First-principles data

Compound	Symmetry	Case	expt.	Method	Result
CuGaS$_2$ (copper thiogallate)	P4/mmm	-	CuGaS2 (I-42d): volume = 18.75 Å³/atom (diffraction)	PET-OMat-S (machine-learned potential)	volume 16.0 Å³ per atom
ScCoO3	R-3c	-	-	DFT-PBEsol	volume 9.2 Å³ per atom
In$_5$GaAs$_6$	Pm	(010)-plane biaxial strain: -1.5%	-	DFT-PBE	energy relative to the unstrained cell 4.022 meV/atom; mean in-plane stress, positive in tension -1.472 GPa
ordered In$_{0.5}$Ga$_{0.5}$Se$_{0.75}$Te$_{0.25}$	P3m1	-2.4% biaxial strain parallel to (0001), zero out-of-plane strain	-	PBE0@PBE	computed band gap 2.02 eV
ordered Ta$_{0.5}$Nb$_{1.5}$AsBi	Pmm2	+1.5% uniaxial deformation along [001]	-	DFT-PBE	computed band gap 0.00 eV
Ga$_2$AlAsSb$_2$	P3m1	-	-	DFT-PBEsol	bulk modulus 57 GPa
InGaAsSb	P3m1	-	-	DFT-PBE	elastic constant C44 20.60 GPa; Poisson's ratio (Hill average) 0.272; Vickers hardness (empirical estimate) 3.653 GPa; longitudinal speed of sound in a polycrystal 3.822 km/s; transverse speed of sound in a polycrystal 2.139 km/s; elastic Debye temperature 228.3 K
ZrMoN2	P-6m2	+1% biaxial strain in the (0001) plane, other dimensions held	-	vdW-DF-cx	density of states within about 0.2 eV of the Fermi level 0.430 states/eV per atom; mean Fermi velocity 4.407 10⁵ m/s; energy relative to the unstrained cell 4.821 meV/atom; mean in-plane stress, positive in tension 5.714 GPa
cubic perovskite barium zirconium oxide	-	Amm2 symmetry before relaxation	electronic permittivity = 4	DFT-r2SCAN	lowest optical phonon at the zone centre (negative if imaginary) 104.8 cm⁻¹; mean electronic relative permittivity 4.482; long-wavelength refractive index (mean over directions) 2.117; birefringence (extraordinary less ordinary index) 0.000
PtNi$_3$GeSi$_3$	Pm	+1% uniaxial deformation along [100]	-	DFT-r2SCAN	longest distance from Ni to its first shell of neighbours 2.848 Å; mean transverse strain -0.312 %
TiSiC2	P3m1	-	-	DFT-PBEsol	hole mass (harmonic mean over directions) 0.589 m_e
ordered Ta$_{0.5}$Nb$_{0.5}$V$_2$	F$\bar{4}$3m	-	-	LDA (VWN)	density of states within about 0.2 eV of the Fermi level 1.478 states/eV per atom
ordered SrZr$_{0.5}$Ti$_{0.5}$O$_3$	Amm2	-	-	DFT-PBEsol	lattice constant a 7.941 Å; lattice constant b 5.730 Å; lattice constant c 5.792 Å; density 5.171 g/cm³; mean distance to the nearest neighbour 2.063 Å
Bi2SbSe3	P-3m1	-	-	revTPSS	density of states within about 0.2 eV of the Fermi level 0.553 states/eV per atom
NbW	Cmmm	-	-	DFT-PBE	volume 16.9 Å³ per atom
Ge$_3$C	P3m1	-1.6% uniaxial deformation along [11$\bar{2}$0]	-	GFN1-xTB (tight binding)	computed band gap 0.00 eV
MnFe$_2$Ni$_9$	P4/mmm	-	-	WC	computed band gap 0.00 eV
ZrMoO$_5$	I4mm	-	-	DFT-PBEsol	energy of formation -2.49 eV per atom
MoSTe	R3m	at 2 GPa	-	rev-vdW-DF2	computed smallest direct gap 1.397 eV
CaZrO2I2	P4mm	-	-	MACE-MPA-0+D3(BJ) (machine-learned potential)	volume 22.1 Å³ per atom
Ga2TeSe	P-3m1	P-3m1 order with 10% unlike pairs	GaTe0.5Se0.5 (alloy, monoclinic, C2/m): band gap = 1.8 eV (nanostructure, photoluminescence)	PBE+D3(BJ)	computed band gap 0.40 eV
B1 columbium carbide	-	-	-	SCAN	density of states within about 0.2 eV of the Fermi level 0.351 states/eV per atom; mean Fermi velocity 8.508 10⁵ m/s
WMnZnAl$_9$	P$\bar{6}$m2	-	-	revPBE	net moment 0.11 μB per atom
Li2SrTa2O7	I4/mmm	+2.4% biaxial strain in the (001) plane, other dimensions held	-	DFT-PBE	lowest optical phonon at the zone centre (negative if imaginary) -104.9 cm⁻¹